orthorhombic ordered HgSe0.6Te0.4(010) slab in Imm2, t_film = 11.1 Å | optPBE-vdW | theoretical minimum direct band gap 0.194 eV
rhombohedral InAl4N2P3(11-20) slab in R3m, t_film = 7.3 Å | r2SCAN | theoretical minimum direct band gap 1.459 eV
Sc4GeO8 in C2/m, (100) surface, 5.0 Å film | HSE06 | theoretical minimum direct band gap 4.469 eV
Li2O in Pnma, (010) surface, 9.3 Å film | r2SCAN | theoretical minimum direct band gap 3.016 eV
KGaSe2 in C2/c, (001) surface, 16.1 Å film | HISS | theoretical minimum direct band gap 3.805 eV
tetragonal LaVO4 in I4_1/a | HISS | theoretical minimum direct band gap 5.646 eV
rhombohedral CdAlAsSe(11-20) slab in R3m, t_film = 4.1 Å | PBEsol+D3 | theoretical minimum direct band gap 2.501 eV
orthorhombic Cs2Ni3Te4 in Fmmm | HSE06 | theoretical minimum direct band gap 1.780 eV
InGa2BAs4 in R3m, (11-20) surface, 5.9 Å film | HSE03 | theoretical minimum direct band gap 0.528 eV
LiTlZnSe2 in C2/m | HSE06 | theoretical minimum direct band gap 2.292 eV
monoclinic SrBiBS4(110) slab in C2/m, t_film = 11.2 Å | r2SCAN+D3(BJ)-ATM+SOC | theoretical minimum direct band gap 2.002 eV
tetragonal Ag2HgI4 in I-42m | HSE12s | theoretical minimum direct band gap 2.436 eV; vs measured: Ag2HgI4 (I-4): band gap = 2.45 eV (nanostructure, diffuse reflectance)
CsRbLa2O4 in P-6m2 | HSE06 | theoretical minimum direct band gap 4.481 eV
orthorhombic MoO2Cl2 in Pmc2_1, freestanding sheet, 2-layer-thick film | rVV10 | theoretical minimum direct band gap 2.104 eV
orthorhombic Li2ZrO3(100) slab in Cmmm, t_film = 10.5 Å | LDA | theoretical minimum direct band gap 2.562 eV; vs measured: bulk Li2ZrO3 (C2/c): smallest direct gap = 5.5 eV (powder, UV-vis diffuse reflectance)
Na2HgSnSe4 in I-4, (100) surface, 13.5 Å film | TM | theoretical minimum direct band gap 1.581 eV
tetragonal ordered Cd0.25Hg0.5Zn0.25S(100) slab in I-42m, t_film = 5.7 Å | HISS+SOC | theoretical minimum direct band gap 2.648 eV
tetragonal CdSe(110) slab in P4_2/mnm, t_film = 7.9 Å | HISS | theoretical minimum direct band gap 2.739 eV; vs measured: bulk CdSe (hexagonal, P63mc): band gap = 1.7 eV
AgBS2, (100) film, about 13 Å thick (on the ordered crystal's own axes), with Se for the outermost S | r2SCAN | theoretical minimum direct band gap 1.670 eV
NaAgF2 in R-3m, (100) surface, 13.6 Å film | r2SCAN | theoretical minimum direct band gap 2.607 eV
monoclinic Zr2TiS4Se2 in Cm, freestanding sheet, thickness 1 layer | HSE03 | theoretical minimum direct band gap 1.183 eV
tetragonal Cs2PbF2Cl2(100) slab in I4/mmm, t_film = 4.9 Å | LDA | theoretical minimum direct band gap 4.201 eV
orthorhombic ordered Mg0.4Cd0.6Se0.4Te0.6(100) slab in Imm2, t_film = 8.9 Å | HISS (remark: doubtful: the cells may differ in a second way, such as a distortion that only some of them made, so their differences needn't come from the stated change) | theoretical minimum direct band gap 2.661 eV
monoclinic Sn2InSbTe5 in P2_1 | rev-vdW-DF2 | theoretical minimum direct band gap 0.933 eV
BaO, (10-10) thin film, approx. thickness 8 Å, Sr instead of the outermost Ba | HISS+SOC | theoretical minimum direct band gap 3.526 eV
SrCu2SiS4 in I-42m, (100) surface, 15.3 Å film | HSE06 | theoretical minimum direct band gap 2.527 eV; vs measured: bulk SrCu2SiS4 (P31): smallest direct gap = 3.4 eV (powder, diffuse reflectance)
Pb5SnS4Se2 in P-3m1, (10-10) surface, 10.9 Å film | SOGGA | theoretical minimum direct band gap 0.675 eV
monoclinic ordered Mg0.25Zn0.75S in Cm | HISS | theoretical minimum direct band gap 4.057 eV; vs measured: Mg0.25Zn0.75S (alloy, P63mc): band gap = 3.95 eV (film, 300 K, optical transmission)
SrTeO4, (100) thin film, approx. thickness 8 Å, Se instead of the outermost O | vdW-DF3-opt2 | theoretical minimum direct band gap 0.712 eV
monoclinic Ag2PbBr4 in C2/m | HSE06 | theoretical minimum direct band gap 3.768 eV
Zr2TiGeO8 in Imm2, (100) surface, 9.9 Å film | HSE06 | theoretical minimum direct band gap 3.252 eV
rhombohedral Ba2PdSe in R-3m | HSE06 | theoretical minimum direct band gap 1.181 eV